Calculations on an arsenic antisite on the germanium site in GeAs2Te4 (R-3m) with a hydrogen-like model (on r2SCAN+rVV10's band mass) (remark: a hydrogen-like estimate) yield a defect's donor level by DD-RSH-CAM, below the conduction-band bottom of 0.00 eV and a defect's deepest level by DD-RSH-CAM, from the nearer band edge of 0.00 eV.

Calculations on Ru2MgSi (Cmcm) with DFT-r2SCAN yield a volume of 14.2 Å³/atom.

Calculations on TiBa4P4 (P-43n) with DFT-HSE06 yield a net moment of 0.00 μB/atom.

With DFT-r2SCAN, we obtain for La4Ge7 (C2221) an adsorption energy of H by r2SCAN of -0.323 eV, an adsorption energy of CO by r2SCAN of -0.95 eV and an adsorption energy of H less that of CO by r2SCAN of 0.62 eV.

Calculations on AlGeTe3 (P-31m) with HSE06 with spin-orbit coupling where it matters, averaged at 300 K, over all directions yield a mean hole mass in HSE06 of 0.31 mₑ.

With DFT-r2SCAN, we obtain for TlThF5 (P21/c) a density of 7.65 g/cm³, an energy above competing phases of -6 meV/atom and a cohesive energy of 5.52 eV/atom.

Calculations on Ti8O13 (R-3) (element: Ti) with DFT-r2SCAN yield a mean screening shift of Ti 2p3/2 of 0.06 eV.

Calculations on the (0001) surface of CaHfO3 (R-3) with DFT-r2SCAN yield a surface energy of 0.98 J/m2.

Calculations on SnScCuS3 (Cmc21) with DFT-r2SCAN yield an energy of formation of -1.13 eV/atom.

Calculations on Mo6Co7 (R-3m) with DFT-PBEsol yield an energy of formation of -0.07 eV/atom.

With r2SCAN+rVV10, we obtain for BaBePO4F (Cc) a volume of 12.3 Å³/atom. Experiment gives BaBePO4F (P1) a volume of 12.49 Å³/atom (diffraction).

With DFT-r2SCAN, we obtain for IrZrHf (Pnma) an energy of formation of -0.81 eV/atom.